RuNbCN (#38), fixed RuMoCN cell
functional: HISS
near-Fermi-level density of states (DOS, window half-width ≈ 0.2 eV): 0.340 states/eV per atom

pseudowollastonite-type strontium metasilicate, (001)-plane biaxial strain: +3.6%
functional: DFT-r2SCAN
mean atomic volume: 15.5 Å³/atom
experimental value: unstrained SrSiO3 (C2/c): volume = 14.87 Å³/atom (293 K, diffraction)

Ba2MgS2Br2 (#139)
functional: DFT-PBEsol
compression modulus: 40 GPa

CaPb2SnTe4 (#10), uniaxial [001] strain of +2.4%, laterally clamped
functional: DFT-r2SCAN
remark: without LO-TO splitting
highest-frequency Γ mode without LO–TO splitting: 164 1/cm

delafossite copper gallium oxide (#166)
functional: DFT-r2SCAN
shear modulus (VRH average): 65.26 GPa
VRH-averaged elastic modulus E: 174.1 GPa
elastic constant C11: 261.1 GPa
elastic constant C12: 90.96 GPa
elastic constant C13: 107.2 GPa

Sn5SSe3Te (#160)
functional: PET-OMat-S (machine-learned potential)
shear modulus (VRH average): 12.63 GPa
VRH-averaged elastic modulus E: 33.34 GPa
elastic constant C11: 65.71 GPa
elastic constant C12: 21.30 GPa
elastic constant C13: 24.21 GPa
elastic constant C33: 29.51 GPa

RhPtNi2Cu4 (Fmm2)
functional: DFT (LDA)
remark: doubtful: it includes the strain energy of another functional's geometry
E_form: 0.03 eV per atom

hcp gold
functional: optB86b-vdW
calculated electronic band gap: 0.00 eV
experimental value: Au (Fm-3m): band gap = 0 eV (a metal, no gap)

Y2ScAg3 (P4/mmm)
functional: DFT-PBEsol
E_form: -0.33 eV per atom

RbClF2 (R-3m)
functional: DFT-r2SCAN
D_calc: 2.551 g cm⁻³
average distance from each atom to its closest neighbor: 2.110 Å
cell parameter a: 4.649 Å
mean distance between the rubidium site and the 6 closest atoms: 2.829 Å

VHfCN (#129)
functional: BEEF-vdW
E_form: -1.05 eV per atom

bismuthinite (bismuth sulfide)
functional: rVV10
remark: without LO-TO splitting
highest-frequency Γ mode without LO–TO splitting: 279 1/cm

TiCu2Ir (#225)
functional: DFT-HSE06
remark: without LO-TO splitting
highest-frequency Γ mode without LO–TO splitting: 233 1/cm

Ga5P3Sb2 (#160), (11-20)-plane biaxial strain: +1%
functional: DFT-r2SCAN
mean atomic volume: 23.9 Å³/atom

Ca3MgAg2 (#123)
functional: DFT (LDA)
calculated electronic band gap: 0.00 eV

HgMg4Se2Te3 (#160)
functional: HISS
calculated electronic band gap: 1.90 eV

BaV2O6 (Pbam)
functional: N12
mean atomic volume: 13.0 Å³/atom

Sb2O2Se (#11)
functional: r2SCAN+D3(BJ)
mean atomic volume: 22.8 Å³/atom

CdAc2O4 (I4/mmm), on the lattice of MgAc2O4
functional: N12
near-Fermi-level density of states (DOS, window half-width ≈ 0.2 eV): 0.064 states/eV per atom

hexagonal close-packed lutetium, (11-20)-plane biaxial strain: +3%
functional: DFT-PBEsol
resistivity ρ at 300 K: 45.6 μΩ cm
experimental value: unstrained Lu (P63/mmc): resistivity = 58.2 μΩ cm (polycrystal, 295 K, handbook value)

PdAu2InSb2 (#115)
functional: TPSS
remark: doubtful: it includes the strain energy of another functional's geometry
E_form: 0.01 eV per atom

ZrTiAs (#139), under an applied pressure of 5 GPa
functional: DFT-PBEsol
softest optical mode frequency at q = 0 (negative if unstable): 123.4 1/cm

YNi2SiP (#107)
functional: DFT-PBEsol
remark: without LO-TO splitting
highest-frequency Γ mode without LO–TO splitting: 419 1/cm

orthorhombic cesium lead bromide (#62), uniaxial [001] strain of +1.6%
functional: DFT-PBEsol
elastic strain energy: 0.488 meV/atom
σ (uniaxial, tension positive): 0.262 GPa

cobalt diboride (CoB2) (#194), fixed RuB2 cell
functional: DFT-r2SCAN
softest optical mode frequency at q = 0 (negative if unstable): 161.6 1/cm

Ga3AlN4 (#121), uniaxial [001] strain of -4.5%, laterally clamped
functional: GFN1-xTB (tight binding)
softest optical mode frequency at q = 0 (negative if unstable): 126.2 1/cm

Sr2PtH4 (#139), (001)-plane biaxial strain: +2%
functional: SevenNet-l3i5 (machine-learned potential)
mean atomic volume: 15.4 Å³/atom

GaAlAsSb (#156), (0001)-plane biaxial strain: -3.6%
functional: PBEsol on HSE06 bands + spin-orbit coupling
remark: doubtful
μn (directional avg., T = 300 K): 269.0 cm²/Vs
μn (∥ strain plane, avg., 300 K): 235.4 cm²/Vs
300 K electron mobility, perpendicular to the plane of strain: 336.4 cm²/Vs
directionally averaged hole mobility at room temperature: 1502 cm²/Vs
μh (strain-plane average, 300 K): 2108 cm²/Vs
hole mobility μ⊥ at room temperature (perpendicular to the strain plane): 290.5 cm²/Vs

Cd4SSeTe2 (R3m), +0.5% biaxial strain in the (0001) plane
functional: DFT-PBEsol
elastic strain energy: 0.361 meV/atom
average of the two in-plane principal stresses (tension taken as positive): 0.387 GPa

3C-aluminum nitride, uniaxial [111] strain of +1.5%
functional: DFT (LDA)
calculated electronic band gap: 3.18 eV
experimental value: unstrained AlN (zincblende, F-43m): band gap = 5.4 eV (indirect)

Mo2GaC (#160)
functional: r2SCAN+rVV10
near-Fermi-level density of states (DOS, window half-width ≈ 0.2 eV): 0.480 states/eV per atom
mean Fermi velocity ⟨vF⟩: 4.818 10⁵ m/s

Ca2AgSi (Fm-3m)
functional: PET-OMAD-S (machine-learned potential)
E_form: -0.36 eV per atom